Calculated properties

Crystal, Space group, Case, measured, Theory, Remark, Calculated band gap [eV]
Ni2BaAs2, "C2/m, #12", -0.8% isotropic strain within the (001) plane, "unstrained Ni2BaAs2 (C2/m): band gap 0 eV (a metal, no gap)", r2SCAN, -, 0.00
ordered CdS0.25Se0.25Te0.5, "P3m1, #156", "P3m1 configuration, 30% heteroatomic pairs", -, PBE, doubtful: the gap is so narrow that the bands may be crossed or inverted, 0.09
CaSr2F6, "Immm, #71", pressure: 10 GPa, -, PBEsol, -, 7.50
CuAgZr2Si4, "P-4m2, #115", "uniaxial ε_[110] = +1%, ε_⊥ = 0", -, LDA, -, 0.00
ordered In1.5Ga0.5O3, "R3, #146", -, -, PBE, -, 1.14
MoN, "P-62m, #189", at the lattice parameters of TaN, "unstrained MoN (hexagonal, ordered, P63mc): band gap 0 eV (a metal, no gap)", PBE, -, 0.00
ordered GaTe0.25Se0.625S0.125, "P3m1, #156", -, -, HSE06@PBE, -, 0.98
Mo3P, "I-42m, #121", -0.75% strain applied along the [001] axis, "unstrained Mo3P (I-42m): band gap 0 eV (a metal, no gap)", r²SCAN+D3(BJ)-ATM, -, 0.00